First-principles data

Within HSE06, VAu (space group No. 123) is found to have a D(E) averaged from about 0.2 eV below to about 0.2 eV above EF of 0.743 states/eV per atom and a mean magnitude of the group velocity on the Fermi surface of 4.199 10⁵ m/s. tantalum arsenide (TaAs) (space group No. 71) (in the unit cell of TaSi) was studied in optB88-vdW, where its D(E) averaged from about 0.2 eV below to about 0.2 eV above EF equals 0.613 states/eV per atom and its mean magnitude of the group velocity on the Fermi surface equals 4.969 10⁵ m/s. Within PBEsol, CdCrF6 (space group R-3) (on the lattice of ZnCrF6) is found to have a D(E) averaged from about 0.2 eV below to about 0.2 eV above EF of 0.838 states/eV per atom, a spin polarisation of the electronic states near the Fermi level of 100 % and a highest spin magnetic moment among all atomic sites of 1.694 μ_B. Within HSE06, Sc2LaSi6 (space group No. 191) (remark: doubtful) is found to have a D(E) averaged from about 0.2 eV below to about 0.2 eV above EF of 0.383 states/eV per atom. Sn3Si7 (space group No. 119) (in the unit cell of Ge3Si7) was studied in HSE06, where its D(E) averaged from about 0.2 eV below to about 0.2 eV above EF equals 0.116 states/eV per atom. V5Ag (space group No. 65) was studied in HSE06, where its D(E) averaged from about 0.2 eV below to about 0.2 eV above EF equals 0.538 states/eV per atom. Within AM05, SrAg2Ge2 (space group No. 139) (in the unit cell of SrNi2Ge2) is found to have a D(E) averaged from about 0.2 eV below to about 0.2 eV above EF of 0.248 states/eV per atom. Within HSEsol, V2Ru5Ir (space group No. 38) is found to have a D(E) averaged from about 0.2 eV below to about 0.2 eV above EF of 0.882 states/eV per atom. Within SOGGA, V3GaO6 (space group No. 146) (in the unit cell of ScV3O6) is found to have a D(E) averaged from about 0.2 eV below to about 0.2 eV above EF of 0.739 states/eV per atom, a spin polarisation of the electronic states near the Fermi level of 99.67 % and a highest spin magnetic moment among all atomic sites of 1.873 μ_B. Within LDA, TiAg2 (space group No. 129) is found to have a D(E) averaged from about 0.2 eV below to about 0.2 eV above EF of 0.548 states/eV per atom. BaSrZn2Sn2 (space group No. 164) was studied in SG4, where its D(E) averaged from about 0.2 eV below to about 0.2 eV above EF equals 0.247 states/eV per atom. In experiments on unstrained FePd3 (ordered AuCu3 type, Pm-3m), the ordered moment is 2.73 μB (for Fe). L12 FePd3 (space group Pm-3m) (+4.5% biaxial strain in the (110) plane, other dimensions held) was studied in LDA, where its D(E) averaged from about 0.2 eV below to about 0.2 eV above EF equals 1.165 states/eV per atom, its mean magnitude of the group velocity on the Fermi surface equals 2.527 10⁵ m/s, its spin polarisation of the electronic states near the Fermi level equals -56.01 %, its highest spin magnetic moment among all atomic sites equals 3.207 μ_B, its E(ε) − E(0) equals 74.23 meV/atom and its mean in-plane normal stress in the tension-positive convention equals 17.44 GPa. gamma′-TiCo3 (biaxially strained by +1.5% in the (001) plane, cell otherwise fixed) was studied in WC, where its D(E) averaged from about 0.2 eV below to about 0.2 eV above EF equals 1.111 states/eV per atom, its mean magnitude of the group velocity on the Fermi surface equals 2.368 10⁵ m/s, its spin polarisation of the electronic states near the Fermi level equals -84.91 % and its highest spin magnetic moment among all atomic sites equals 1.181 μ_B. Within SOGGA, SrLaPt2Ga2 (space group P-3m1) is found to have a D(E) averaged from about 0.2 eV below to about 0.2 eV above EF of 0.597 states/eV per atom. Within HSE06, NiGeN2 (space group P63/mmc) is found to have a D(E) averaged from about 0.2 eV below to about 0.2 eV above EF of 0.183 states/eV per atom. HfAgSn (space group No. 186) was studied in r2SCAN+SOC, where its D(E) averaged from about 0.2 eV below to about 0.2 eV above EF equals 0.292 states/eV per atom.